First-principles data

PET-OMat-S (machine-learned potential) predicts that Nb3Al3C5 in P63/mmc has an average volume per atom of 11.4 Å³ per atom.
PET-OMat-S (machine-learned potential) gives Mg4HfSnSi2N8 in P1 an average volume per atom of 12.5 Å³ per atom.
GFN1-xTB (tight binding) gives GeSi in P6₃mc an average volume per atom of 23.1 Å³ per atom.
PET-OMat-S (machine-learned potential) gives C49 titanium disilicide an average volume per atom of 14.4 Å³ per atom. As measured, TiSi2 (Fddd) has a volume of 14.14 Å³/atom (diffraction).
PET-OMAD-S (machine-learned potential) gives Ba₃Nb₂O₁₂SrZr₂ in I4mm (+1% [001] uniaxial strain) an average volume per atom of 14.0 Å³ per atom.
MACE-MPA-0 (machine-learned potential) gives Pb2HfTiO6 in Fm-3m an average volume per atom of 13.4 Å³ per atom.
PET-OMAD-S+D3(BJ) (machine-learned potential) predicts that antimony(III) sulfide (Sb₂S₃) in C2/m has an average volume per atom of 21.8 Å³ per atom. In the lab, Sb2S3 (Pnma) shows a volume of 24.37 Å³/atom (diffraction).
GFN1-xTB (tight binding) gives bismuth monotelluride (BiTe) in P-3m1 (-1.2% biaxial strain parallel to (0001)) an average volume per atom of 30.7 Å³ per atom. As measured, unstrained BiTe (P-3m1) has a volume of 33.94 Å³/atom (diffraction).
r²SCAN gives AlIn₂N₄Sc in Cmmm an average volume per atom of 11.4 Å³ per atom.
r²SCAN gives CdHgSeTe in R3m (+1% uniaxial strain along [0001]) an average volume per atom of 32.4 Å³ per atom.
MACE-MPA-0+D3(BJ) (machine-learned potential) gives Hf₂S₃Se₅Zr₂ in P3m1 (+3% biaxial strain parallel to (0001)) an average volume per atom of 24.5 Å³ per atom.
SevenNet-l3i5 (machine-learned potential) predicts that Zn2Al2O5 in P63/mmc has an average volume per atom of 10.6 Å³ per atom.
AM05 predicts that B2 ruthenium aluminide has an average volume per atom of 13.1 Å³ per atom. Measurements on it find a volume of 13.39 Å³/atom (diffraction).
MACE-MPA-0 (machine-learned potential) predicts that Br₆CuK₂Sb in Fm-3m has an average volume per atom of 33.0 Å³ per atom.
PBEsol predicts that AlAs₆Ga₇P₂ in R3 has an average volume per atom of 20.2 Å³ per atom.
PBE predicts that aluminium niobate (AlNbO₄) in P-4m2 (under an applied pressure of 4 GPa) has an average volume per atom of 9.8 Å³ per atom.